Compound, Symmetry, System, Functional, Remark, Heat of formation [eV per atom], expt.
In4Se3S, Cm, "sheet, 1 layer", PBE+D3(BJ), -, -0.44, -
Pt2Si, P-62m, -, SevenNet-0 (machine-learned potential), -, -0.62, Pt2Si (I4/mmm): formation enthalpy = -0.737 eV/atom (298 K)
GaIn3SbP3, R3m, -, PBEsol+D3(BJ)-ATM, -, -0.11, -
AlLiH4, P-43m, -, DFT (PBEsol), -, -0.09, AlLiH4 (P21/c): formation enthalpy = -0.2009 eV/atom (298.15 K)
Ag3Co3Fe2, P4mm, -, DFT (PBE), doubtful: it includes the strain energy of another functional's geometry, 0.26, -
Cd4Ag5Mg, P4/mmm, -, SevenNet-l3i5 (machine-learned potential), doubtful: it relaxed to a cell whose proportions differ from the given one's by over 8%, -0.11, -
AlScO3, R3c, -, PW91, doubtful: it includes the strain energy of another functional's geometry, -3.33, -
CdCoC2O6, R-3, -, r2SCAN meta-GGA, -, -1.47, -
Al2In4P3As3, Cm, -, PET-OMat-S (machine-learned potential), -, -0.31, -
Si3C2Ge, Imm2, -, PET-OMAD-S (machine-learned potential), -, 0.07, -
Al2La2I, P6_3/mmc, -, PET-OMAD-S (machine-learned potential), -, -0.84, -
InTi, P4/mmm, -, DFT (PBE), doubtful: it includes the strain energy of another functional's geometry, -0.15, -
SnO, Pmn2_1, -, DFT-LDA, doubtful: it includes the strain energy of another functional's geometry, -1.42, SnO (P4/nmm): formation enthalpy = -280.7 kJ/mol (298 K)
In2ScN3, Cmc2_1, -, DFT (PBE), -, -0.49, -
Ti2Hf, C2/m, -, DFT-LDA, doubtful: it includes the strain energy of another functional's geometry, 0.07, -
Ti4Fe8SnC3, Pm-3m, -, r2SCAN meta-GGA, -, 0.63, -
In3GaTe4, I-42m, -, DFT-LDA, -, -0.24, -
YLa3O6, Pm, -, DFT-LDA, -, -3.83, -
CrTiSe2, P-3m1, -, DFT (PBEsol), -, -0.71, -
Si2ZrTiO8, Pmm2, -, vdW-DF-cx, -, -3.08, -
ZnTl2Cl4, P2_1, -, PET-OMAD-S (machine-learned potential), -, -1.08, -
Te11Se, C2, -, r2SCAN+D3(BJ)-ATM, -, 0.00, -
SnZnMgGeO6, R3, -, DFT (PBEsol), -, -1.94, -
AlGaLu2O6, C2/m, -, r2SCAN meta-GGA, doubtful: it includes the strain energy of another functional's geometry, -3.27, -
In2S3, Imm2, -, PET-OMAD-S (machine-learned potential), -, -0.53, "In2S3 (I41/amd): formation enthalpy = -360 kJ/mol (298 K, thermochemical tables)"
GeSb2SeTe3, R3m, "sheet, 1 layer", PET-OMat-S (machine-learned potential), doubtful: it includes the strain energy of another functional's geometry, -0.15, -
ReMoS4, Pm, "ultrathin sheet, 1 layer", DFT-LDA, doubtful: it includes the strain energy of another functional's geometry, -0.73, -
In2Sr, P6_3/mmc, -, DFT (PBEsol), -, -0.51, -
Mg2Cu3Ag, R-3m, -, DFT-LDA, -, -0.12, -
Al4Ni3Cu, Im-3m, -, DFT-LDA, doubtful: it includes the strain energy of another functional's geometry, -0.57, -
NiCu4Al5, Cm, -, MACE-MPA-0 (machine-learned potential), -, -0.31, -
orthorhombic GeS, Pnma, -, rev-vdW-DF2, -, -0.38, formation enthalpy = -69 kJ/mol (orthorhombic)